Calculated properties

With r2SCAN meta-GGA, we obtain for ordered Mg0.5Hg0.5 (P63/mmc) a density of 8.54 g/cm³, a cohesive energy of 1.26 eV/atom and a states at Fermi level of 0.34 per eV per atom.
Calculations on La2Au2ZnGe (Pmmn) (non-spin-polarized) with r2SCAN meta-GGA yield a formation energy of -0.8 eV per atom.
Calculations on SrP2N4 (Imm2) with r2SCAN meta-GGA yield a density of 3.90 g/cm³ and a cohesive energy of 4.99 eV/atom.
With r2SCAN meta-GGA, we obtain for NiGa5 (I4/mcm) a formation energy of -0.2 eV per atom.
With r2SCAN meta-GGA, we obtain for EuBr2 (P42/mnm) a largest atomic moment of 6.91 μB, a magnetisation of 0.71 T and a lead of parallel spins over the best other order of 1 meV per magnetic atom.
Calculations on MnTh2N3 (Immm) with r2SCAN meta-GGA yield a formation energy of -1.6 eV per atom.
With r2SCAN meta-GGA, we obtain for Co2NiBe5 (P4/mmm) a shear modulus of 132 GPa and a Young's modulus of 319 GPa.
Calculations on TlRe3Te4Cl2 (I-4m2) with r²SCAN+rVV10 yield a density of 7.86 g/cm³ and a cohesive energy of 4.32 eV/atom.
Calculations on VCoB8 (P2/m) with DFT (PBE) yield a formation energy of -0.2 eV per atom.
With DFT (PBEsol), we obtain for Ti4Nb9 (I4/m) a formation energy of 0.0 eV per atom.
With r²SCAN+rVV10, we obtain for ScAl(OH)6 (R-3) a formation energy of -2.0 eV per atom.
Calculations on YMg2Si (Cmcm) with DFT (PBE) yield a magnetic moment of 0.0 μB per atom.
With DFT (PBE), we obtain for NaCrO3 (C2/c) a formation energy of -1.9 eV per atom.
With r2SCAN meta-GGA, we obtain for NdVGe3 (P63/mmc) a density of 7.13 g/cm³, an energy above competing phases of -4 meV/atom and a states at Fermi level of 0.15 per eV per atom.
Calculations on Cs2SbBrCl5 (P4/mmm) with HSEsol yield a calculated band gap of 0.8 eV.
With r²SCAN+rVV10, we obtain for Ba2SmInSe5 (Cmc21) (remark: 4f levels left out) a calculated band gap of 1.5 eV.
Calculations on VFe3 (Immm) with r2SCAN meta-GGA yield a largest atomic moment of 2.63 μB, a magnetisation of 1.34 T and a size of the spin polarisation at Fermi level of 1 %.
Calculations on MgCrO4 (F-43m) with DFT (PBE) yield a density of 1.62 g/cm³, an energy above competing phases of 32 meV/atom and a cohesive energy of 5.15 eV/atom.
With r2SCAN meta-GGA, we obtain for Fe4Co2NiIr (P4/mmm) a magnetic moment of 2.2 μB per atom.
With r²SCAN+D4, we obtain for příbramite (CuSbSe2) (Pnma) a formation energy of -0.2 eV per atom. Experiment gives it a formation enthalpy of -98.5 kJ/mol (298 K, EMF).
Calculations on LuFe2HfO6 (P21) with r²SCAN+U yield a calculated least direct gap of 1.85 eV.
With r2SCAN meta-GGA, we obtain for SeS2 (C2) a volume of 28 Å³ per atom.
With r²SCAN+U, we obtain for AgCoF6 (P-1) a calculated least direct gap of 1.52 eV.
With PBEsol, harmonic, we obtain for CsKTe3 (Cmc21) a lowest optical phonon at Γ (negative if imaginary) by PBEsol of 32 cm⁻¹, a highest phonon at Γ without the LO shift by PBEsol of 145 cm⁻¹, a lowest phonon among the waves that double the cell (negative if imaginary) by PBEsol of 22 cm⁻¹, a most imaginary phonon (negative, or 0 if there is none) by PBEsol of 0 cm⁻¹, a top of the phonon spectrum by PBEsol of 148 cm⁻¹ and a mean phonon frequency by PBEsol of 74 cm⁻¹.
Calculations on β-Fe2O(PO4) with r2SCAN meta-GGA yield a largest atomic moment of 3.71 μB and a lead of parallel spins over the best other order of -90 meV per magnetic atom. Experiment gives Fe2O(PO4) (Pnma) an ordered moment of 4.22 μB (for Fe, the larger of two iron sites, at 12.1 K).
With r2SCAN meta-GGA, we obtain for URhGe (P-62m) a magnetic moment of 0.7 μB per atom. Experiment gives URhGe (Pnma) a saturation moment per atom of 0.13 μB.
With r²SCAN+rVV10, we obtain for Rb2LiLaCl6 (P21/c) a magnetic moment of 0.0 μB per atom.
With r²SCAN+rVV10, we obtain for Rb3YCl6 (P42/m) a volume of 30 Å³ per atom.
Calculations on Ba2BeBiN (P42/m) with HSE06 hybrid DFT yield a calculated band gap of 0.4 eV.
Calculations on Cs2Pt (P63/mmc) with HSE06 hybrid DFT yield a calculated least direct gap of 2.55 eV and a density of 6.42 g/cm³.
Calculations on Ag3PO4 (P63mc) with r2SCAN meta-GGA yield a volume of 14 Å³ per atom. In experiments on Ag3PO4 (P-43n), the volume is 13.68 Å³/atom (diffraction).
Calculations on Mn5N3 (I4/mmm) with r2SCAN meta-GGA yield a density of 6.07 g/cm³, an energy above competing phases of 7 meV/atom, a cohesive energy of 4.36 eV/atom and a states at Fermi level of 0.33 per eV per atom.